Simulation summary

Compound & Symmetry & Case & Method & Mean atomic volume [A^3/atom] & observed \\
\hline
TiS₂ & No. 122 & pressurized to 1 GPa & PET-OMat-S+D3(BJ) (machine-learned potential) & 22.5 & TiS2 (C2/m) at ambient pressure: volume 39.12 Å³/atom (diffraction) \\
L10 PdZn & P4/mmm & - & r²SCAN & 14.0 & volume 14.06 Å³/atom (diffraction) \\
ordered Ta₀.₅Nb₀.₅C & No. 174 & pressurized to 7.5 GPa & PBE & 11.9 & - \\
Sc₃NSe₃ & No. 189 & under uniaxial strain of +1.5% in the [112̄0] direction & PBEsol & 19.5 & - \\
SiS₂ & No. 205 & - & WC & 15.5 & SiS2 (I-42d): volume 21.34 Å³/atom (diffraction) \\
HfZrCN & No. 187 & biaxially strained by -1% in the (0001) plane & PBE & 12.2 & - \\
NaLaHf₂O₆ & No. 38 & pressurized to 2 GPa & MACE-MPA-0 (machine-learned potential) & 13.8 & - \\
Li2InScO4 & P-3m1 & - & PBEsol & 12.9 & - \\
InAlAsBi & No. 160 & - & SevenNet-l3i5 (machine-learned potential) & 31.9 & - \\
Li₂CS₃ & No. 193 & - & AM05 & 16.1 & - \\
Ni8In3Bi & P-6m2 & - & MACE-MPA-0 (machine-learned potential) & 14.5 & - \\
bcc Na & - & - & rSCAN & 38.4 & volume 37.98 Å³/atom (78 K, diffraction) \\